First-principles data

Q: What does GLLB-SC give for PbF2 (Fm-3m) (remark: doubtful)?
A: The directional harmonic mean hole mass ⟨1/mh*⟩⁻¹ is 6.147 m₀.

Task: estimate the SevenNet-0 (machine-learned potential) result for merenskyite (palladium ditelluride) (under 3 GPa).
Answer: average volume per atom 24.4 Å³ per atom
Experiment gives PdTe2 (P-3m1) at ambient pressure a volume of 23.90 Å³/atom (113 K, diffraction).

Q: What does PW91 give for CdTe (cadmium telluride)?
A: The calculated lowest direct bandgap is 0.696 eV.
Experimentally, CdTe (F-43m) has a band gap of 1.44 eV (cubic, direct).

Q: What does WC give for RuCu2Al (P-3m1) (on the lattice of AgCu2Al)?
A: The density of states within about 0.2 eV of the Fermi energy is 0.898 states/eV per atom.